Simulation summary

formula; space group; case; theory; remark; result; experiment
barium aluminate; C2; -1.2% uniaxial strain along [001]; SCAN+rVV10; doubtful; atomic volume 15 Å³ per atom; unstrained BaAl2O4 (P6322): volume = 14.82 Å³/atom (diffraction)
Sr₂Ga₂Al₂TeS₇; Cm; -; DFT-r2SCAN; -; minimum first-shell coordination distance d_min of S 2.266 Å; -
Pb5HgSe6; C2/m; -; DFT-PBEsol; -; atomic volume 27 Å³ per atom; -
WPd₄; I4/m; -; DFT-HSE06; -; formation energy per atom -0.1 eV per atom; -
Mg5S3SeTe; Imm2; at 0.5 GPa; r2SCAN0; -; theoretical Eg^dir 3.855 eV; -
WCo3Al2; P4/mmm; -; EAM (force field); doubtful: it relaxed to a cell whose proportions differ from the given one's by over 8%; compression modulus 122 GPa; -
KGeSb; P3m1; -; DFT-PBEsol; -; "lowest Γ-point phonon frequency excluding acoustic modes (imaginary reported as negative) 86.07 cm^-1; directionally averaged lattice thermal conductivity κL at room temperature 2.481 W m⁻¹ K⁻¹; in-plane (⊥ c) lattice thermal conductivity at room temperature 2.726 W m⁻¹ K⁻¹; κL along the c axis at room temperature 1.991 W m⁻¹ K⁻¹; lattice thermal conductivity (κxx + κyy + κzz)/3 at room temperature with one isotope per element 2.515 W m⁻¹ K⁻¹"; -
Ga₃AlPBi₃; Amm2; -; TASK; -; mean density of states in a window of roughly ±0.2 eV centred on EF 0.035 states/eV per atom; -
BaAl2S4; I422; -; TASK; -; theoretical energy band gap 5.6 eV; BaAl2S4 (cubic, Pa-3): band gap = 4.1 eV
PbGe3Si2N8; R3m; -; DFT-PBEsol; -; "elastic stiffness constant C33 469.0 GPa; elastic stiffness constant C44 113.7 GPa; ν_VRH 0.256; longitudinal sound velocity vl (polycrystalline) 7.652 km s⁻¹; isotropic aggregate VS 4.384 km s⁻¹; elastic-constant Debye temperature TD 668.2 K"; -
Sc₆Co₃In₂Ga; Cmmm; -; DFT-HSE06; doubtful; formation energy per atom -0.6 eV per atom; -
skutterudite iridium triantimonide; -; -1.6% biaxial strain in the (111) plane; DFT-r2SCAN; -; "E(ε) − E(0) 8.716 meV/atom; average in-plane stress (σxx + σyy)/2 (tensile > 0) -3.519 GPa"; -
Ti₂V₂Au; I4/mmm; -; MACE-MPA-0 (machine-learned potential); -; "Hill shear modulus 31.37 GPa; modulus of elasticity (Hill average) 86.35 GPa; elastic stiffness constant C11 162.8 GPa; elastic stiffness constant C12 68.78 GPa; elastic stiffness constant C13 108.0 GPa; elastic stiffness constant C33 166.7 GPa"; -
CsReCl6; R-3; -; PET-OMat-S (machine-learned potential); -; "elastic stiffness constant C44 2.50 GPa; ν_VRH 0.319; longitudinal sound velocity vl (polycrystalline) 1.672 km s⁻¹; isotropic aggregate VS 0.863 km s⁻¹; elastic-constant Debye temperature TD 90.76 K"; -
NaIn2Cl3; Immm; -; DFT-r2SCAN; without LO-TO splitting; highest Γ-point phonon frequency 191 cm^-1; -
SiSe2; I-42d; -; DD-PBE0; -; theoretical energy band gap 3.5 eV; SiSe2 (phase not stated): band gap = 2.4 eV
W₂SnS₃Se₃; Cm; +0.8% biaxial strain in the (001) plane; r2SCAN+D3(BJ); -; atomic volume 21 Å³ per atom; -
SrCaGe₂TeS₃; Pm; -; rev-vdW-DF2; -; atomic volume 26 Å³ per atom; -
Nb₂PdSi₂; Immm; +0.75% uniaxial strain along [100]; r2SCAN+rVV10; -; theoretical energy band gap 0.0 eV; -
Ba₂Sr₂Cu; P4/mmm; -; rSCAN; -; mean density of states in a window of roughly ±0.2 eV centred on EF 0.956 states/eV per atom; -
ZnGa2SnN4; Pmm2; -; PET-OMAD-S (machine-learned potential); -; compression modulus 154 GPa; -
TaRhFe; P63/mmc; -; DFT-HSE06; -; "mean density of states in a window of roughly ±0.2 eV centred on EF 0.255 states/eV per atom; Hill shear modulus 131.8 GPa; modulus of elasticity (Hill average) 341.1 GPa; elastic stiffness constant C11 517.5 GPa; elastic stiffness constant C12 212.9 GPa; elastic stiffness constant C13 118.9 GPa"; -
BaSrZn₂O₄; Pmn2₁; -; DFT-r2SCAN; -; "harmonic mean of the directional hole effective masses 1.368 m_e; maximum phonon frequency at Γ (simulation cell) 662.5 cm^-1; enthalpy of mixing ΔH_mix from the Pnma end members SrZnO₂ and BaZnO₂ 12.20 meV/atom"; -
ordered Sn₀.₃₇₅Ge₀.₆₂₅; Amm2; -; DFT-HSE06; -; theoretical energy band gap 0.0 eV; -
V₆WO₁₂; R3̄; on the lattice of In6WO12; DFT-HSE06; -; highest spin magnetic moment among all atomic sites 1.727 μ_B; -
yttrium diboride; I4/mmm; -; DFT (LDA); -; formation energy per atom 0.4 eV per atom; -
CaMgBiH; P4/nmm; -; vdW-DF3-opt1; -; atomic volume 21 Å³ per atom; -
cubic tantalum carbide; -; -; DFT-PBEsol; -; compression modulus 346 GPa; bulk modulus = 330 GPa
Pt₃CdAg; P2/m; -; DFT-HSE06; -; theoretical energy band gap 0.0 eV; -
Nb₃CuAu₂Zn₆; Cmmm; -; DFT-PBEsol; -; lowest Γ-point phonon frequency excluding acoustic modes (imaginary reported as negative) 51.12 cm^-1; -
TiPtS₂Se₂; P3̄m1; -; rVV10; -; "elastic stiffness constant C33 37.49 GPa; elastic stiffness constant C44 18.65 GPa; ν_VRH 0.239"; -
Be₅Pt; F4̄3m; +1.12% shear strain between [001] and [110]; DFT-r2SCAN; -; "E(ε) − E(0) 0.586 meV/atom; shear stress 1.898 GPa"; -